Computed values

compound & symmetry & method & remark & computed band gap [eV] & measured \\
\hline
FeCrS$_3$ & R3c, #161 & hybrid DFT (HSE06) & - & 1.37 & - \\
orthorhombic barium cerate & Pnma, #62 & hybrid DFT (HSE06) & - & 4.18 & band gap = 4.1 eV (optical absorption) \\
Ti2Pt3 & Cmcm & DFT (r2SCAN) & - & 0.00 & - \\
Zr6SnSi2 & P-62c & DFT (r2SCAN) & - & 0.00 & - \\
LiCaP & P$\bar{6}$2m, #189 & LAK & - & 2.05 & - \\
Y$_2$NiBC$_2$ & P4/nmm, #129 & DFT (r2SCAN) & - & 0.00 & - \\
Mn3BN & Cmcm & DFT (r2SCAN) & - & 0.00 & - \\
Sc4Si & Cmcm & DFT (r2SCAN) & - & 0.00 & - \\
ZrCoRh2 & P4/mmm & DFT (r2SCAN) & - & 0.00 & - \\
Mg$_2$Al$_4$ZrSiN$_8$ & P1, #1 & hybrid DFT (HSE06) & - & 4.50 & - \\
Sb$_2$B$_9$N$_9$HBr$_3$ & C2, #5 & hybrid DFT (HSE06) & - & 1.44 & - \\
zinc oxide (ZnO) & Cmmm, #65 & hybrid DFT (HSE06) & - & 2.08 & ZnO (P63mc): band gap = 3.2 eV (bulk) \\
CsInO$_2$ & I$\bar{4}$2d, #122 & hybrid DFT (HSE06) & - & 3.37 & - \\
MgFeAlS$_4$ & P3m1, #156 & r²SCAN+rVV10 & - & 0.76 & - \\
ZnGa2Al2As4S & R3m & hybrid DFT (HSE06) & - & 1.67 & - \\
BiCd$_2$Cl$_7$ & P2$_1$, #4 & HSE06+D3 & - & 4.40 & - \\
Ag5BiSeS3 & Cmc21 & r²SCAN+rVV10 & - & 0.79 & - \\
CuHfF$_2$ & I$\bar{4}$, #82 & DFT (r2SCAN) & - & 0.00 & - \\
Tm$_3$Y$_{13}$O$_{24}$ & P1, #1 & GW (G₀W₀@r²SCAN) & 4f levels left out & 6.20 & - \\
Ac$_2$Mn$_3$O$_9$ & I23, #197 & hybrid DFT (HSE06) & - & 3.13 & - \\
γ-lithium phosphate & - & hybrid DFT (HSE06) & - & 7.87 & band gap = 8.0 eV (γ, single crystal) \\
RbBC$_8$ & Ama2, #40 & hybrid DFT (HSE06) & - & 0.19 & - \\
spinel magnesium thioaluminate & - & hybrid DFT (HSE06) & - & 3.49 & MgAl2S4 (Pnma): optical gap = 4.33 eV (at 13 K, by optical absorption, on a single crystal) \\
alpha-Ni2P2O7 & P21/c & r²SCAN+U & - & 3.73 & - \\